| crystal | space group | case | theory | remark | result | observed |
|---|---|---|---|---|---|---|
| zinc-blende CdS | F-43m | +2% uniaxial strain along [111] | AM05 | - | elastic strain energy 2.191 meV atom⁻¹; σ (uniaxial, tension positive) 1.401 GPa | - |
| Al4Ga2N3Sb3 | P3m1 | at a pressure of 2 GPa | rVV10 | - | density of electronic states g(E) within roughly 0.4 eV on either side of the Fermi level 0.302 states/eV per atom | - |
| ordered Ge0.9Si0.1 | R3m | -2% [11-20] uniaxial strain | DFT (LDA) | - | mean ε_trans 0.394 % | - |
| Ca2MgPbGe2 | P-4m2 | P-4m2 order with 67% unlike pairs | DFT-PBE | - | E − E(P-4m2 order, 100% unlike pairs) 17.59 meV atom⁻¹ | - |
| CuNi2O3 | Cmcm | - | DFT-PBE | - | density of electronic states g(E) within roughly 0.4 eV on either side of the Fermi level 0.560 states/eV per atom; spin polarisation of the electronic states near the Fermi level 13.18 %; highest spin moment of any atom 1.406 Bohr magnetons; ΔE vs. Cmmm order -21.99 meV atom⁻¹ | - |
| CSi7 | P-43m | -4.5% (001) biaxial strain | DFT-PBEsol | - | average volume per atom 16.2 Å3/atom | - |
| Nb2O5 | I4/mmm | - | DFT-PBE | doubtful: it includes the strain energy of another functional's geometry | ΔE_f -2.61 eV/atom | Nb2O5 (phase not stated): formation enthalpy -454.7 kcal/mol, or -2.817 eV/atom (298 K) |
| MgS | P63mc | +2% (0001) biaxial strain | DFT-PBEsol | - | frequency of the lowest Γ-point optical mode (negative values denote imaginary frequencies) 36.14 cm-1; relative permittivity ε_r (electronic contribution, averaged over directions) 4.150; static refractive index n(0) averaged over directions 2.037; optical birefringence (extraordinary minus ordinary) 0.002 | unstrained MgS (B1, Fm-3m): refractive index 2.271 (at 589 nm); unstrained MgS (rock salt, Fm-3m): electronic permittivity 5.1 |
| O6Pb2SnTi | P4mm | - | DFT-PBEsol | - | average volume per atom 13.2 Å3/atom | - |
| GaTe | P63/mmc | - | DFT (LDA) | - | average volume per atom 29.1 Å3/atom | GaTe (C2/m): volume 29.94 Å³/atom (diffraction) |
| Li2NbOsO6 | R3 | - | PW91 | - | magnetic moment 0.22 μ_B/atom | - |
| ordered MoS1.5Se0.5 | P3m1 | +1.2% [1-100] uniaxial strain | PBE+D3(BJ) | - | hole effective mass m_h* harmonically averaged over directions 0.756 m₀; elastic strain energy 1.515 meV atom⁻¹; σ (uniaxial, tension positive) 2.402 GPa | - |
| ordered Sn0.125Si0.875 | P-43m | -0.5% (001) biaxial strain | MACE-MPA-0 (machine-learned potential) | - | elastic strain energy 0.422 meV atom⁻¹; mean in-plane stress (negative in compression) -0.607 GPa | - |
| hexagonal Ge2Sb2Te5 | P-3m1 | - | DFT (LDA) | - | computed minimum vertical band gap 0.397 eV | optical gap 0.5 eV (hexagonal) |
| karrooite (MgO5Ti2) | - | - | r²SCAN+rVV10 | doubtful: it includes the strain energy of another functional's geometry | ΔE_f -3.36 eV/atom | formation enthalpy -2509 kJ/mol (298 K, NIST-JANAF thermochemical tables) |
| PdPtSi2 | Pmn21 | +1.6% [100] uniaxial strain | DFT-PBEsol | - | density of electronic states g(E) within roughly 0.2 eV on either side of the Fermi level 0.226 states/eV per atom; elastic strain energy 1.440 meV atom⁻¹; σ (uniaxial, tension positive) 1.855 GPa | - |
| 1T-TiSe2 | P-3m1 | - | LDA (VWN) | - | density of electronic states g(E) within roughly 0.2 eV on either side of the Fermi level 0.329 states/eV per atom; average Fermi velocity 4.256 10⁵ m/s | - |
| As2GdRh2 | P4/nmm | - | PBE+U | - | highest spin moment of any atom 6.910 Bohr magnetons | - |
| Co7Fe | P4/mmm | - | DFT-PBEsol | - | density of electronic states g(E) within roughly 0.2 eV on either side of the Fermi level 1.025 states/eV per atom; spin polarisation of the electronic states near the Fermi level -70.38 %; highest spin moment of any atom 2.668 Bohr magnetons | - |
| FeNa2O4Sn | Pmn21 | - | DFT-r2SCAN | - | highest spin moment of any atom 3.660 Bohr magnetons | - |
| Ge4S2SeTe | Pm | (001) biaxial strain, ε_∥ = +2%, ε_⊥ = 0 | rev-vdW-DF2 | - | elastic strain energy 4.929 meV atom⁻¹; mean in-plane stress (negative in compression) 1.604 GPa | - |
| CdO2Sn | Cm | - | rVV10 | - | computed energy band gap 0.82 eV | - |
| As3BaLa3S | P-6m2 | - | DFT-PBEsol | - | frequency of the lowest Γ-point optical mode (negative values denote imaginary frequencies) 40.01 cm-1 | - |
| HfO2 | Pca21 | +3% strain along [100], no Poisson relaxation | DFT-PBE | - | mean nearest-neighbour distance 2.062 Å; minimum first-shell coordination distance d_min of Hf 2.040 Å; maximum first-shell Hf–neighbour separation r_max 2.419 Å | - |
| Cr3InO6 | R3 | - | PBE+U | - | highest spin moment of any atom 2.990 Bohr magnetons | - |
| GeNi3PdSi3 | Pm | +2% [010] uniaxial strain | DFT-PBE | - | average volume per atom 13.4 Å3/atom | - |
| Ba2MnO6Ti | Fm-3m | - | DFT-PBE | not the ground state; doubtful | average electron effective mass 0.57 m₀ | - |
| SeZn | - | - | DFT-r2SCAN | - | average volume per atom 22.8 Å3/atom | volume 22.55 Å³/atom (diffraction) |
| ordered In0.125Al0.875N | P4/mmm | +3% (001) biaxial strain | HSE06@PBE | - | computed energy band gap 3.69 eV | - |
| PtSi | Pm-3m | at a pressure of 12 GPa | DFT-r2SCAN | - | density of electronic states g(E) within roughly 0.2 eV on either side of the Fermi level 0.270 states/eV per atom; average Fermi velocity 11.47 10⁵ m/s; relative enthalpy ΔH vs. the Pnma polymorph 501.1 meV atom⁻¹ | - |
| zinc-blende GaP | F-43m | - | GW (G₀W₀@PBE) | - | computed minimum vertical band gap 2.791 eV | smallest direct gap 2.88 eV (0 K, optical absorption) |
| AsIn | - | +0.75% [111] uniaxial strain | DFT-PBEsol | without LO-TO splitting | highest optical phonon frequency at Γ 207 cm-1 | unstrained AsIn (F-43m): highest zone-centre phonon 215 cm⁻¹ (polycrystal, far-infrared reflectivity) |